DFT results

1. Sc2SSe2 (space group Immm): DFT (PBEsol) (remark: without LO-TO splitting) highest phonon wavenumber at q = 0 (without LO–TO splitting) 294 cm-1
2. Li3Sc3Ag3Al2Ga (space group Imm2), (001) biaxial strain, ε_∥ = +1%, ε_⊥ = 0: DFT (PBEsol) (remark: without LO-TO splitting) highest phonon wavenumber at q = 0 (without LO–TO splitting) 391 cm-1
3. ScNiC2 (space group Amm2): HSE06 hybrid DFT (remark: without LO-TO splitting) highest phonon wavenumber at q = 0 (without LO–TO splitting) 1422 cm-1
4. MgLu2Zn (space group P4/mmm), using the MgLa2Zn cell parameters: HSE06 hybrid DFT (remark: without LO-TO splitting) highest phonon wavenumber at q = 0 (without LO–TO splitting) 158 cm-1
5. FrAuSe (space group Cmcm), using the FrAuS cell parameters: r2SCAN+D3(BJ)-ATM (remark: without LO-TO splitting) highest phonon wavenumber at q = 0 (without LO–TO splitting) 250 cm-1
6. PdSe2F (space group C2221): MACE-MPA-0 (machine-learned potential) (remark: without LO-TO splitting) highest phonon wavenumber at q = 0 (without LO–TO splitting) 289 cm-1
7. SrO3 (space group Aea2): r2SCAN+D4 (remark: without LO-TO splitting) highest phonon wavenumber at q = 0 (without LO–TO splitting) 920 cm-1
8. MgSiPAs (space group I212121): DFT (PBEsol) (remark: without LO-TO splitting) highest phonon wavenumber at q = 0 (without LO–TO splitting) 464 cm-1
9. AlB2-type HfB2 (space group P6/mmm), +0.75% biaxial strain in the (10-10) plane: PET-MAD-S 1.6 (machine-learned potential) (remark: without LO-TO splitting) highest phonon wavenumber at q = 0 (without LO–TO splitting) 754 cm-1
10. VW2CN2 (space group C2), at p = 15 GPa: DFT (PBEsol) (remark: without LO-TO splitting) highest phonon wavenumber at q = 0 (without LO–TO splitting) 774 cm-1
11. In4PN2Sb (space group P-4m2): HSE06 hybrid DFT (remark: without LO-TO splitting) highest phonon wavenumber at q = 0 (without LO–TO splitting) 465 cm-1
12. SnPbGe4S2Te4 (space group Cm), (001) biaxial strain, ε_∥ = +3%, ε_⊥ = 0: DFT (PBEsol) (remark: without LO-TO splitting) highest phonon wavenumber at q = 0 (without LO–TO splitting) 200 cm-1
13. orthorhombic MgSiN2 (space group Pna21), +1.2% uniaxial strain along [100]: DFT (PBEsol) (remark: without LO-TO splitting) highest phonon wavenumber at q = 0 (without LO–TO splitting) 944 cm-1 [observed: unstrained MgSiN2 (wurtzite-derived orthorhombic, Pna21): highest zone-centre phonon 1026 cm⁻¹ (powder, Raman)]
14. wurtzite-kesterite Ag2ZnSiS4: DFT (PBEsol) (remark: without LO-TO splitting) highest phonon wavenumber at q = 0 (without LO–TO splitting) 505 cm-1
15. Ti3Mo3Ge2Si (space group P-62m), ε_[0001] = -1%, uniaxial: DFT (PBEsol) (remark: without LO-TO splitting) highest phonon wavenumber at q = 0 (without LO–TO splitting) 457 cm-1
16. Li5Cu (space group P4/mmm), using the Ag5Cu cell parameters: DFT (PBEsol) (remark: without LO-TO splitting) highest phonon wavenumber at q = 0 (without LO–TO splitting) 391 cm-1
17. cadmium pyrophosphate (space group C2/m), using the Co2P2O7 cell parameters: MACE-MPA-0 (machine-learned potential) (remark: without LO-TO splitting) highest phonon wavenumber at q = 0 (without LO–TO splitting) 1177 cm-1
18. Sc3Co2Ga (space group P4/mmm): PET-OMat-S (machine-learned potential) (remark: without LO-TO splitting) highest phonon wavenumber at q = 0 (without LO–TO splitting) 287 cm-1
19. SrTiF5 (space group C2/c), at p = 1.5 GPa: DFT (PBEsol) (remark: without LO-TO splitting) highest phonon wavenumber at q = 0 (without LO–TO splitting) 581 cm-1
20. In2GaAlAs4 (space group Cm): r2SCAN meta-GGA (remark: without LO-TO splitting) highest phonon wavenumber at q = 0 (without LO–TO splitting) 349 cm-1
21. Ti3Ir2Pt (space group P4/mmm), (001) biaxial strain, ε = -1.2%: r2SCAN meta-GGA (remark: without LO-TO splitting) highest phonon wavenumber at q = 0 (without LO–TO splitting) 303 cm-1
22. CsLi2F3 (space group Immm): HSE06 hybrid DFT (remark: without LO-TO splitting) highest phonon wavenumber at q = 0 (without LO–TO splitting) 421 cm-1
23. YRu2RhB2 (space group Cmmm): PET-OMat-S (machine-learned potential) (remark: without LO-TO splitting) highest phonon wavenumber at q = 0 (without LO–TO splitting) 608 cm-1
24. YSc2InN4 (space group I4/mmm): DFT (PBEsol) (remark: without LO-TO splitting) highest phonon wavenumber at q = 0 (without LO–TO splitting) 542 cm-1
25. W5Ag (space group Cmmm), (001) biaxial strain, ε = -2%: EAM (force field) (remark: without LO-TO splitting) highest phonon wavenumber at q = 0 (without LO–TO splitting) 233 cm-1
26. CsRbAg2S2 (space group P4mm): HSE06 hybrid DFT (remark: without LO-TO splitting) highest phonon wavenumber at q = 0 (without LO–TO splitting) 211 cm-1
27. Pt4Mg3In5 (space group P-43m): PET-OMat-S (machine-learned potential) (remark: without LO-TO splitting) highest phonon wavenumber at q = 0 (without LO–TO splitting) 218 cm-1
28. Ga4As2BiP (space group I-4), (110) biaxial strain, ε_∥ = +1.6%, ε_⊥ = 0: PET-OMat-S (machine-learned potential) (remark: without LO-TO splitting) highest phonon wavenumber at q = 0 (without LO–TO splitting) 295 cm-1
29. HfPtGe2 (space group P4/nmm), using the HfCoGe2 cell parameters: r2SCAN meta-GGA (remark: without LO-TO splitting) highest phonon wavenumber at q = 0 (without LO–TO splitting) 249 cm-1
30. In4P2AsSb (space group P3m1): DFT-LDA (remark: without LO-TO splitting) highest phonon wavenumber at q = 0 (without LO–TO splitting) 320 cm-1
31. fluorine (space group R-3m), at p = 1 GPa: r2SCAN+D3(BJ) (remark: without LO-TO splitting) highest phonon wavenumber at q = 0 (without LO–TO splitting) 1035 cm-1
32. Ti3Mn2Fe (space group P4/mmm), +3% biaxial strain in the (001) plane: DFT (PBEsol) (remark: without LO-TO splitting) highest phonon wavenumber at q = 0 (without LO–TO splitting) 332 cm-1